First-principles data

Zn₂NCl in Pna2₁, #33; the Wannier-Mott model (on r2SCAN's masses and permittivity); a_exc (Wannier-Mott) 11.5 Å; exciton binding energy Eb (Wannier–Mott model) 0.140 eV
NaAuF₄ (sodium tetrafluoroaurate) in P4/mcc, #124; r2SCAN; volume 14 A^3/atom [expt.: NaAuF4 (I4/mcm): volume = 13.90 Å³/atom (diffraction)]
NaCl-type thorium monoselenide; PBEsol; volume 25 A^3/atom [expt.: volume = 25.35 Å³/atom (diffraction)]
MgRh in P-6m2; r2SCAN; mass density 6.98 g/cm3; energy relative to competing phases 152 meV per atom; cohesion energy 3.89 eV atom⁻¹; electronic DOS g(EF) 0.45 per eV per atom
LiMgSCl in Pmn21; r2SCAN; magnetic moment per atom 0.0 μ_B/atom
Gd₂SnS₂I₄ in P3̄m1, #164; r2SCAN+rVV10; formation energy -1.5 eV atom⁻¹
TlBi₃O₄Br₂ in Amm2, #38; r2SCAN, of the electrons alone; n 2.356; refractive index anisotropy (Δn) 0.183
layered LiTiO₂ in R3̄m, #166; r2SCAN, for the best-conducting or the mean polarisation; first plasmon energy Ep (best-conducting or mean polarisation) 2.13 eV
AsTeI in P3m1, #156; r2SCAN+D4, averaged at 300 K; average effective mass of holes 0.62 m_0
AlB2-type CrB2 in P6/mmm; r2SCAN; mass density 5.21 g/cm3; energy relative to competing phases -12 meV per atom; cohesion energy 5.64 eV atom⁻¹; electronic DOS g(EF) 0.37 per eV per atom [expt.: density = 5.16 g/cm³ (AlB2 type, X-ray density)]
SrCu₂As₂ in I4/mmm, #139; PBEsol, harmonic; softest optical mode frequency at q = 0 in GGA-PBEsol (negative if unstable) -46 cm^-1; GGA-PBEsol frequency of the top Gamma-point phonon excluding the LO shift 197 cm^-1; lowest cell-doubling zone-boundary phonon frequency from PBEsol (imaginary frequencies given as negative) -26 cm^-1; largest imaginary phonon frequency from PBEsol (shown as negative, 0 if none) -46 cm^-1; maximum phonon frequency (PBEsol) 205 cm^-1
BiCuSe₂ in R3̄m, #166; r2SCAN; mass density 7.97 g/cm3; energy relative to competing phases 119 meV per atom; cohesion energy 3.02 eV atom⁻¹
LuRh₂In in Fm3̄m, #225; r2SCAN+rVV10; magnetic moment per atom 0.0 μ_B/atom
As₈O₁₁ in P1, #1; HSE06; volume 19 A^3/atom
Na₂LiVO₄ in Pc, #7; r2SCAN+rVV10; magnetic moment per atom 0.0 μ_B/atom
IrGeAs in Pmn2₁, #31; r2SCAN; volume 17 A^3/atom
LiHg(BF₄)F₂ in P1, #1; r2SCAN; formation energy -2.6 eV atom⁻¹
PbGa₂SiS₆ in P1, #1; r2SCAN+rVV10; computed band-gap energy 2.7 eV
RbTaCl₆ in F4̄3m, #216, temperature: 600, doping: 21; a constant relaxation time in r2SCAN with spin-orbit coupling; n-type Seebeck coefficient S (CRTA, n = 10²¹ cm⁻³, T = 600 K) -183 uV/K; CRTA Seebeck coefficient α at a p-type doping level of 10²¹ cm⁻³ and 600 K 195 uV/K
ThRu in Cmcm, #63; r2SCAN; flat-surface absorptance averaged over the solar spectrum 37 %; negative of the ratio of the real to the imaginary part of the permittivity at 633 nm 0.00; reflectivity at 633 nm 61 %; luminous transmittance in daylight (10 nm film) 14 %
Li₄TeO₅ in I4/m, #87; HSE06; formation energy -1.8 eV atom⁻¹
tetragonal bismuth oxychloride in P4/nmm, #129; r2SCAN+D4; highest ²⁰⁹Bi NQR frequency 24.3 MHz
Li₂CaSnS₄ in I4̄2m, #121; PBEsol; maximum longitudinal piezoelectric modulus e_max 0.69 C/m2; max. longitudinal piezoelectric d coefficient 21.7 pC/N; maximum piezoelectric voltage constant g33 over all directions 136.9 mV m/N; orientation-optimized shear piezoelectric coefficient 77.3 pC/N; hydrostatic piezoelectric charge coefficient 0.0 pC/N; max. k_t² 5.4 %
Li4TiGe3B4O16 in P2; r2SCAN; mass density 3.46 g/cm3; cohesion energy 5.71 eV atom⁻¹
Cs₂SiP₂ in Ibam, #72; r2SCAN; volume 33 A^3/atom [expt.: volume = 32.66 Å³/atom (diffraction)]
Ba₂N₂Te in C2/m, #12; r2SCAN+D3; mass density 5.19 g/cm3; energy relative to competing phases 82 meV per atom; electronic DOS g(EF) 0.28 per eV per atom
ScBe₂P₂ in P3̄m1, #164; r2SCAN; volume 14 A^3/atom
MgSe₂O₅ (magnesium diselenite) in Pbcn, #60; r2SCAN+rVV10; formation energy -1.5 eV atom⁻¹
Ag6ClF2 in P-3m1; r2SCAN+rVV10; magnetic moment per atom 0.0 μ_B/atom
ordered In₀.₂₅Ga₀.₅Al₀.₂₅Se in P3m1, #156; rev-vdW-DF2; mass density 4.73 g/cm3; energy relative to competing phases 68 meV per atom
Zr(BO₃)F in Pmma, #51; an optimally tuned hybrid with spin-orbit coupling; computed band-gap energy 7.0 eV
VO(OH)₂ (vanadyl hydroxide) in Amm2, #38; r2SCAN+rVV10; formation energy -1.9 eV atom⁻¹